Simulation summary

According to BLYP, rock salt TmAs (space group #225) has a lattice constant a of 5.828 Å. Measurements on it find a = 5.711 Å (NaCl type).
At the HSE06+D3 level, orthorhombic CsDyZnTe3 (space group #63) shows a lattice constant a of 4.314 Å, a lattice constant b of 16.300 Å and a lattice constant c of 11.441 Å. In experiments on CsDyZnTe3 (Cmcm), a = 4.384, b = 16.709, c = 11.619 Å (153 K, diffraction, on the paper's own axes).
According to r2SCANh, jamesonite Pb4FeSb6S14 has a lattice constant a of 4.090 Å, a lattice constant b of 19.407 Å, a lattice constant c of 15.763 Å and a cell angle β of 92.00 degrees.
At the optB88-vdW level, Na2ZnSn2S6 (space group Fdd2) shows a lattice constant a of 13.101 Å, a lattice constant b of 23.681 Å and a lattice constant c of 7.269 Å. When it is measured, a = 12.951, b = 23.58, c = 7.285 Å (293 K, diffraction, on the paper's own axes).
At the revPBE level, cubic TmIn3 (space group #221) shows a lattice constant a of 4.666 Å. Measurements on it find a = 4.561 Å (diffraction).
According to HSE06+D3, hexagonal NbAu2 (space group #191) has a lattice constant a of 4.586 Å and a lattice constant c of 2.686 Å. In the lab, it shows a = 4.61, c = 2.72 Å (diffraction).
At the vdW-DF-cx level, monoclinic MoF5 (space group #12) shows a lattice constant a of 9.759 Å, a lattice constant b of 14.463 Å, a lattice constant c of 5.340 Å and a cell angle β of 94.46 degrees. In the lab, it shows a = 9.472, b = 14.12, c = 5.086 Å (single crystal, 100 K, single-crystal XRD, on the paper's own axes).
According to PBE, Mo2C (space group Pbcn) has a lattice constant a of 4.750 Å, a lattice constant b of 6.059 Å and a lattice constant c of 5.221 Å. Measurements on Mo2C (Pbcn) find a = 4.737, b = 6.032, c = 5.202 Å (powder XRD, on the paper's own axes).
According to RPBE, double perovskite Ba2CoWO6 has a lattice constant a of 8.248 Å. Experiment gives it a = 8.103 Å (diffraction).
According to r2SCAN, Ni3B (space group Pnma) has a lattice constant a of 5.141 Å, a lattice constant b of 6.560 Å and a lattice constant c of 4.339 Å. In experiments on it, a = 5.227, b = 6.613, c = 4.39 Å (powder XRD, on the paper's own axes).
At the r2SCAN level, hübnerite (MnWO4) shows a lattice constant a of 4.777 Å, a lattice constant b of 5.749 Å, a lattice constant c of 4.981 Å and a cell angle β of 91.04 degrees. Measurements on it find a = 4.83, b = 5.76, c = 4.994 Å (X-ray diffraction, on the paper's own axes).
According to revPBE, monoclinic CuF2 (space group #14) has a lattice constant a of 3.672 Å, a lattice constant b of 4.662 Å, a lattice constant c of 5.389 Å and a cell angle β of 117.84 degrees. Measurements on CuF2 (P21/c) find a = 3.302, b = 4.56, c = 5.352 Å (295 K, powder X-ray diffraction, on the paper's own axes).
At the LDA level, tetragonal Sr2CuO2Br2 (space group #139) shows a lattice constant a of 3.900 Å and a lattice constant c of 16.756 Å. When it is measured, a = 3.991, c = 17.136 Å (single crystal, single-crystal X-ray diffraction).
According to r2SCAN, hexagonal Bi2Ge3O9 (space group #176) has a lattice constant a of 7.006 Å and a lattice constant c of 9.928 Å. In experiments on it, a = 7.006, c = 9.786 Å (diffraction).
At the vdW-DF2 level, NiPS3 (space group C2/m) shows a lattice constant a of 6.026 Å, a lattice constant b of 10.435 Å, a lattice constant c of 6.898 Å and a cell angle β of 106.78 degrees. As measured, NiPS3 (C2/m) has a = 5.811, b = 10.089, c = 6.628 Å (monoclinic layered, on the paper's own axes).
At the LDA level, monoclinic CsBiGeS4 (space group #14) shows a lattice constant a of 6.470 Å, a lattice constant b of 6.682 Å, a lattice constant c of 18.707 Å and a cell angle β of 112.63 degrees.